First-principles data

| crystal | symmetry | case | functional | cell volume per atom [Å^3/atom] | expt. |
|---|---|---|---|---|---|
| AgLuO2 | P6_3/mmc | - | r2SCAN+D3(BJ) | 15.4 | - |
| HfRb2Br4I2 | C2/m | +2.4% uniaxial strain along [010] | PET-OMat-S (machine-learned potential) | 41.6 | - |
| Rh5W3 | Amm2 | at 3 GPa | HSE06 | 14.0 | - |
| GaInS3 | Cmc2_1 | -2% uniaxial strain along [100] | MACE-MPA-0+D3(BJ) (machine-learned potential) | 21.8 | - |
| W5Y | P2/m | - | r2SCAN | 17.2 | - |
| TiWSi2 | P2_1/m | - | optB88-vdW | 14.7 | - |
| ordered Y2S2Te0.5Se0.5 | C2/m | - | r2SCANh+SOC | 29.0 | - |
| CsRbV2P4 | F-43m | - | PET-MAD-S 1.6 (machine-learned potential) | 32.2 | - |
| Ta3Ir2NiZnAl2 | Amm2 | - | r2SCAN | 15.0 | - |
| Cu3Au-type Cu3Pd | - | - | PBEsol | 12.2 | volume = 12.56 Å³/atom (diffraction) |
| Al5CuY | P4/mmm | - | BLYP | 18.9 | - |
| W2IrNi | P4/mmm | - | LDA | 13.6 | - |